Simulation summary

| Crystal | Space group | System | Functional | Volume per atom [Å³/atom] | measured |
|---|---|---|---|---|---|
| purple plague (AuAl$_{2}$) | Fm$\bar{3}$m, #225 | at 2.5 GPa | DFT-r2SCAN | 17.7 | AuAl2 (Fm-3m) at ambient pressure: volume = 18.00 Å³/atom (diffraction) |
| hexagonal hafnium diboride | - | - | DFT-PBEsol | 9.7 | volume = 9.90 Å³/atom (diffraction) |